Computed values

Q: What does DFT (LDA) give for C4H6I2N2Zn [Cmcm] (at a pressure of 4 GPa) (remark: doubtful)?
A: The mh* (harmonic average over directions) is 0.708 mₑ.

Q: What does EAM (force field) give for Zr2Ni7 [C2/m]?
A: The V/N is 12.4 A^3/atom.
Experimentally, it has a volume of 12.76 Å³/atom (diffraction).

Task: estimate the r2SCAN+D3(BJ) result for C10H14O4Pt [P-1] (at a pressure of 4 GPa).
Answer: longest Pt–neighbour distance in the first coordination sphere 1.978 angstrom and (V − V0)/V0 -15.57 %

Q: What does DFT (LDA) give for Pb2SnO4 (lead orthostannate) [I4/mmm] (at a pressure of 12 GPa)?
A: The calculated minimum direct energy gap is 2.061 eV.

Task: estimate the r2SCAN+D4 result for thiourea (CH4N2S) [Pnma] (at 2 GPa) (remark: doubtful).
Answer: mh* (harmonic average over directions) 1.100 mₑ

Task: estimate the DFT-HSE06 result for Mn4PAs3 [Pm].
Answer: calculated E_gap 0.00 eV

Q: What does HSE06+D3 give for C30H12O4 [P-1] (at a pressure of 4 GPa)?
A: The calculated E_gap is 1.80 eV.
In experiments on C30H12O4 (P-1), the optical gap is 2.2 eV (film, UV-vis absorption onset).

Q: What does AM05 give for La2MnAlSe6 [Fm-3m]?
A: The total magnetic moment per atom is 0.40 μB per atom.

Q: What does DFT-HSE06 give for Ag5Al7 [Amm2]?
A: The calculated E_gap is 0.00 eV.

Task: estimate the DFT-HSE06 result for SnSb3 [R-3m].
Answer: calculated E_gap 0.00 eV

Q: What does DFT-PBEsol give for MgAl2GeO6 [R3] (fixed MgAl2SnO6 cell)?
A: The mh* (harmonic average over directions) is 2.110 mₑ.

Q: What does r2SCAN+rVV10 give for SnZnSSe [P3m1]?
A: The calculated minimum direct energy gap is 1.342 eV.

Task: estimate the DFT-PBEsol result for Au3VSSe3 [R3m] (remark: doubtful).
Answer: electron effective mass 0.49 mₑ

Q: What does DFT-r2SCAN give for Ba2AuO2F [R-3m]?
A: The formation energy from the elements is -2.52 eV per atom.

Task: estimate the DFT-PBEsol result for Ba2MgBi2 [Cmc21].
Answer: electron effective mass 0.09 mₑ

Q: What does DFT-PBEsol give for Pr2Zr2O5S2 [I4/mmm] (at a pressure of 5 GPa)?
A: The unit-cell parameter a is 3.912 angstrom, the cell parameter along the c axis is 23.61 angstrom, the ρ_calc is 5.593 g/cm^3, the average nearest-neighbor distance is 2.240 angstrom, the smallest first-neighbour distance of sulfur is 2.815 angstrom and the longest S–neighbour distance in the first coordination sphere is 3.433 angstrom.

Task: estimate the DFT-r2SCAN result for Al6BP7 [R3m].
Answer: V/N 19.3 A^3/atom

Q: What does DFT-PBEsol give for Al3B2As4Sb [Cm]?
A: The V/N is 19.9 A^3/atom.

Q: What does DFT-HSE06 give for CaLa2O4 [Fd-3m]?
A: The calculated minimum direct energy gap is 5.394 eV.

Task: estimate the DFT-r2SCAN result for In2Al4As5Sb [P3m1].
Answer: ρ_calc 4.484 g/cm^3, average nearest-neighbor distance 2.505 angstrom, unit-cell parameter a 4.173 angstrom, cell parameter along the c axis 20.48 angstrom and average of the 4 shortest interatomic distances from the As site 2.538 angstrom

Q: What does SCAN give for CaGeS2O8 [R-3m]?
A: The electron effective mass is 0.93 mₑ.

Task: estimate the DFT-PBEsol result for ramsdellite titanium(IV) oxide (ε_[001] = +1.2%, uniaxial).
Answer: elastic strain energy 0.355 meV/atom and axial stress under uniaxial loading (tensile positive) 0.846 GPa

Task: estimate the DFT-PBEsol result for Ba2Zn2PBiO [Cm].
Answer: V/N 23.6 A^3/atom

Task: estimate the MACE-MPA-0 (machine-learned potential) result for B2AsN [P-4m2] (remark: doubtful: it relaxed to a cell whose proportions differ from the given one's by over 8%).
Answer: elastic stiffness constant C44 194.4 GPa, Poisson's ratio (Hill) 0.259, hardness (Vickers, empirical estimate) 21.38 GPa, speed of sound (longitudinal, polycrystalline) 9.458 km/s, transverse elastic wave velocity in the polycrystal 5.395 km/s and θD from elastic constants 844.8 K

Q: What does vdW-DF-cx give for PoSbBr [P3m1] (remark: without LO-TO splitting)?
A: The maximum zone-center phonon frequency (no LO-TO splitting) is 175 1/cm.

Q: What does DFT (LDA) give for V7Ir [Im-3m]?
A: The formation energy from the elements is -0.28 eV per atom.

Q: What does PET-OMat-S (machine-learned potential) give for Sr5N2Se2 [C2/m]?
A: The V/N is 27.0 A^3/atom.

Q: What does DFT-r2SCAN give for MgVF6 [P4/mmm] (33% unlike-species pairs, P4/mmm ordering)?
A: The V/N is 14.3 A^3/atom.

Task: estimate the DFT-PBEsol result for Mn5Ni6Si [Immm].
Answer: formation energy from the elements -0.10 eV per atom

Q: What does PET-MAD-S 1.6 (machine-learned potential) give for ZnBe2S3 [Cc] (remark: without LO-TO splitting)?
A: The maximum zone-center phonon frequency (no LO-TO splitting) is 578 1/cm.

Q: What does v2-sregTM give for Ti3Se2Te4 [P-6m2]?
A: The electronic DOS in a window of about ±0.2 eV centered on the Fermi energy is 0.516 states/eV per atom.

Task: estimate the SOGGA result for Ti6C3N [C2] (fixed Zr6C3N cell).
Answer: electronic DOS in a window of about ±0.2 eV centered on the Fermi energy 0.644 states/eV per atom